[HSE06] cubic barium thorate [Pm-3m]: cell volume per atom = 19 Å³ per atom; vs experimental value: volume = 17.98 Å³/atom (diffraction)
[r2SCAN] La2SnPo [P63/mmc], no spin: cell volume per atom = 37 Å³ per atom
[r2SCAN] tetragonal sodium praseodymium tungsten oxide (Na5PrW4O16) [I4_1/a]: cell volume per atom = 15 Å³ per atom
[r2SCAN+D4] rhombohedral bismuth(III) selenide: cell volume per atom = 29 Å³ per atom; vs experimental value: volume = 28.38 Å³/atom (diffraction)
[r2SCAN] NaRa3 [P63/mmc]: cell volume per atom = 66 Å³ per atom
[B3LYP] TcRu2B5 [P-6m2]: cell volume per atom = 9 Å³ per atom
[r2SCAN] orthorhombic potassium platinum phosphide (KPt4P2) [Cmmm]: cell volume per atom = 19 Å³ per atom
[r2SCAN] hexagonal La6Mg2Ag intermetallic [P-62m]: cell volume per atom = 32 Å³ per atom
[r2SCAN] trigonal lutetium titanium niobium oxide (LuTiNbO6) [P3]: cell volume per atom = 12 Å³ per atom
[r2SCAN+rVV10] rhombohedral BaThAsTe [R3m]: cell volume per atom = 34 Å³ per atom
[HSE06] Ba3In2O5F2 [I4/mmm]: cell volume per atom = 17 Å³ per atom
[r2SCAN] tetragonal CuIn2 intermetallic [P4/mmm]: cell volume per atom = 20 Å³ per atom